crystal, space group, case, method, remark, result, expt.
Cd2SeTe, P3m1, -, GGA-PBE, -, energy relative to the R3m phase 2.65 meV/atom, -
Mg3Cu5O8, Pm, -, SevenNet-0 (machine-learned potential), without LO-TO splitting, ω_max(Γ) 522 cm⁻¹, -
In2TeSe, -, "isolated sheet, in-plane εxx = εyy = +1%", GGA-PBE, doubtful, E_vac − E_CBM 4.40 eV, -
cubic AgNbO3, -, -, AM05, -, electron effective mass m* 0.37 m₀, -
YPb3, Pm-3m, -, GGA-PBEsol, -, atomic volume 27.6 Å3/atom, volume = 28.05 Å³/atom (diffraction)
AgTlBi2O7, I-4m2, at 2.5 GPa, GGA-PBEsol, -, a 4.180 Å; c 18.20 Å; crystal density 8.798 g/cm3; average distance from each atom to its closest neighbor 2.152 Å; average of the 8 shortest interatomic distances from the Tl site 2.631 Å, -
LiCuHgI4, P222, -, optB88-vdW+U, -, hole effective mass (harmonic mean over directions) 0.576 m₀, -
ZrSi5C6, P3m1, -, GFN1-xTB (tight binding), doubtful: the cell is unstable against strain in DFT, elastic constant C11 347.5 GPa; elastic constant C12 111.1 GPa; elastic constant C13 81.35 GPa; elastic constant C33 345.5 GPa; elastic constant C44 -58.54 GPa, -
Sn5MgO6, P4mm, -, r²SCAN+D3(BJ), -, a 3.820 Å; c 14.24 Å; crystal density 5.706 g/cm3; average distance from each atom to its closest neighbor 2.154 Å; smallest first-neighbour distance of tin 2.199 Å; d_max from Sn to its first coordination shell 2.248 Å, -
HgTe, F-43m, -, GGA-PBEsol, -, atomic volume 34.5 Å3/atom, volume = 34.01 Å³/atom (diffraction)
PbHfO2S, P4/mmm, at 3 GPa, LDA, -, calculated bandgap energy 1.21 eV, -
HfTiN2, P-6m2, -, GGA-PBE, -, ΔHf -1.63 eV atom⁻¹, -
stannite Cu2CdSiTe4, I-42m, at 8 GPa, GGA-PBEsol, -, relative volume change -10.28 %, -
BaAl2SnO6, P4/mmm, at 12 GPa, PET-OMAD-S (machine-learned potential), -, atomic volume 10.1 Å3/atom, -
wurtzite GaN, P6_3mc, -, PET-OMat-S (machine-learned potential), without LO-TO splitting, ω_max(Γ) 668 cm⁻¹, "highest zone-centre phonon = 692 cm⁻¹ (300 K, inelastic x-ray scattering)"
YTiO3, R-3c, -, GGA-PBE, -, atomic volume 11.8 Å3/atom, "YTiO3 (Pnma): volume = 11.47 Å³/atom (127 K, diffraction)"
TaVS5, Pm, -, GGA-PBE, -, ΔHf -0.50 eV atom⁻¹, -
Sn5Bi, R-3m, -, PET-OMat-S (machine-learned potential), -, incompressibility 34 GPa, -
BaSr2Hf3O9, Cmmm, -, GGA-PBE, -, calculated bandgap energy 3.66 eV, -
Pt5RuGe2Si, Pm, -1% isotropic strain within the (100) plane, PET-OMat-S (machine-learned potential), -, strain-induced change in total energy 1.784 meV/atom; average of the two in-plane principal stresses (tension taken as positive) -1.835 GPa, -
Zr2Sn2SSe7, -, "isolated sheet, uniaxial ΔL/L0 = +2.4% along the in-plane direction orthogonal to a shortest lattice vector", r²SCAN+rVV10, -, workfunction 6.04 eV, -
CdI2-type MgI2, P-3m1, -, HSE, -, calculated bandgap energy 4.46 eV, -
In2PI, P-6m2, at 1 GPa, HSE06@PBE, -, calculated bandgap energy 0.67 eV, -
BaCaMg4Sb4, P2/m, -, PET-OMat-S (machine-learned potential), -, incompressibility 37 GPa, -
Mg3Zn3W2N8, Pm, -1.5% isotropic strain within the (001) plane, GGA-PBEsol, -, a 5.188 Å; b 6.523 Å; c 5.804 Å; crystal density 6.330 g/cm3; average distance from each atom to its closest neighbor 1.930 Å; smallest first-neighbour distance of magnesium 2.040 Å, -
TiW2NbO8, P2/m, -, GGA-PBEsol, -, a 4.868 Å; b 2.799 Å; c 9.731 Å; crystal density 7.971 g/cm3; average distance from each atom to its closest neighbor 1.974 Å; cell angle beta (conventional cell) 91.20 deg, -
Ni4GeSi3, R3, -, SevenNet-0 (machine-learned potential), -, incompressibility 173 GPa, -
W2Mg3, Fmmm, -, WC, -, N(E) within ~0.2 eV of EF 0.481 states/eV per atom, -
H2ZnSiO4, Pm, -, MACE-MPA-0 (machine-learned potential), -, incompressibility 108 GPa, -
YScSi2O7, C2, -, r²SCAN, doubtful: it includes the strain energy of another functional's geometry, ΔHf -3.52 eV atom⁻¹, -
Ge5C, I-4m2, -, vdW-DF-cx, -, atomic volume 19.6 Å3/atom, -
CoPd3GeSi3, Pm, -, GGA-PBE, -, N(E) within ~0.2 eV of EF 0.305 states/eV per atom, -